| Formula | Symmetry | System | Functional | Volume per atom [Å³ per atom] | experiment |
|---|---|---|---|---|---|
| WReS2Se2 | P-6m2, hexagonal | under 6 GPa | LDA | 16.9 | - |
| GaAlNP | Pmm2 | +0.5% uniaxial strain along [100] | MACE-MPA-0 (machine-learned potential) | 15.4 | - |
| BiRuO3 | R3c, rhombohedral | (0001) biaxial strain, ε = +0.8% | MACE-MPA-0 (machine-learned potential) | 12.8 | - |
| HfZrO4 | P21 | - | MACE-MPA-0 (machine-learned potential) | 12.0 | - |
| tetragonal SrTiO3 | I4/mcm | - | PBEsol | 11.8 | volume 11.84 Å³/atom (diffraction) |
| Pb5S2Se2Te | I-4m2, tetragonal | under 0.5 GPa | SevenNet-l3i5 (machine-learned potential) | 34.9 | - |
| CuGa2SiN4 | P-6m2 | +0.75% biaxial strain in the (0001) plane | PBEsol | 10.4 | - |
| HfSiO4 | F-43m | - | PBEsol | 23.1 | HfSiO4 (I41/amd): volume 10.73 Å³/atom (diffraction) |